crystal, space group, system, method, result, lab value
Ge1 O16 Si6 Sn1, "C2, No. 5", +2% equibiaxial strain in (010), DFT-PBEsol, lattice parameter along the a axis 16.18 Å; b 7.131 Å; c 7.301 Å; D_calc 2.713 g/cm3; nearest-neighbor distance averaged over all atoms 1.651 Å; shortest bond length from O to its first coordination sphere 1.628 Å, -
yttrium orthoniobate, "I-4m2, No. 119", uniaxially strained by -1% along [110], DFT-PBEsol, lattice parameter along the a axis 3.984 Å; c 10.97 Å; D_calc 4.690 g/cm3; nearest-neighbor distance averaged over all atoms 2.006 Å; shortest bond length from Y to its first coordination sphere 2.141 Å; maximum distance from Y to its first-shell neighbors 2.141 Å, unstrained YNbO4 (C2/c): density 5.52 g/cm³
Bi1 Lu1 O6 Ti2, "P4/mmm, No. 123", pressure: 6 GPa, DFT (LDA), lattice parameter along the a axis 3.782 Å; c 7.744 Å; D_calc 8.628 g/cm3; nearest-neighbor distance averaged over all atoms 2.041 Å; shortest bond length from O to its first coordination sphere 1.872 Å; maximum distance from O to its first-shell neighbors 2.000 Å, -
F6 Fe1 Sr2, "Cmce, No. 64", -, PBE+U, lattice parameter along the a axis 16.96 Å; b 5.810 Å; c 5.807 Å, -
Ge3 Nb4 Si5 Ti4, "Pm, No. 6", uniaxially strained by -0.75% along [100], DFT-PBEsol, lattice parameter along the a axis 8.738 Å; b 3.559 Å; c 8.857 Å; D_calc 6.241 g/cm3; nearest-neighbor distance averaged over all atoms 2.570 Å; shortest bond length from Ge to its first coordination sphere 2.531 Å, -
MnP-type NiSi, Pnma, +2.4% uniaxial strain along [001], DFT-PBE, lattice parameter along the a axis 5.191 Å; b 3.300 Å; c 5.753 Å; D_calc 5.848 g/cm3; nearest-neighbor distance averaged over all atoms 2.292 Å; shortest bond length from Ni to its first coordination sphere 2.292 Å, "NiSi (Pnma): a = 5.175, b = 3.332, c = 5.609 Å (diffraction, on the paper's own axes); unstrained NiSi (orthorhombic, Pnma): density 5.97 g/cm³ (calculated from X-ray lattice constants)"
H1 Se1 Y1, "P-6m2, No. 187", +1.5% equibiaxial strain in (0001), DFT-PBE, lattice parameter along the a axis 3.901 Å; c 3.895 Å; D_calc 5.462 g/cm3; nearest-neighbor distance averaged over all atoms 2.494 Å; shortest bond length from Y to its first coordination sphere 2.252 Å; maximum distance from Y to its first-shell neighbors 2.252 Å, unstrained H1 Se1 Y1 (P-6m2): a = 3.833 Å
Mn4Ir7P6, I4/mmm, -, DFT-PBE, lattice parameter along the a axis 7.865 Å; c 7.888 Å, -
Cd1 Ir1 O6 Sr3, "R-3c, No. 167", +1.6% equibiaxial strain in (0001), DFT (LDA), lattice parameter along the a axis 9.560 Å; c 11.46 Å; D_calc 7.291 g/cm3; nearest-neighbor distance averaged over all atoms 2.168 Å; shortest bond length from O to its first coordination sphere 2.008 Å; maximum distance from O to its first-shell neighbors 2.008 Å, unstrained Cd1 Ir1 O6 Sr3 (R-3c): a = 9.657 Å (powder)
TiPBr, -, sheet, DFT-PBEsol, lattice parameter along the a axis 3.499 Å; b 4.814 Å; nearest-neighbor distance averaged over all atoms 2.467 Å; thickness between the outermost atoms 5.479 Å; shortest bond length from P to its first coordination sphere 2.407 Å; maximum distance from P to its first-shell neighbors 2.440 Å, -
C1 N3 Nb2 V2, "Imm2, No. 44", uniaxially strained by -1.5% along [001], DFT-r2SCAN, lattice parameter along the a axis 2.905 Å; b 11.05 Å; c 4.893 Å; D_calc 7.229 g/cm3; nearest-neighbor distance averaged over all atoms 2.105 Å; shortest bond length from Nb to its first coordination sphere 2.114 Å, -
barium divanadate, "Cmcm, No. 63", -, PBE+U, lattice parameter along the a axis 3.874 Å; b 26.41 Å; c 5.819 Å, -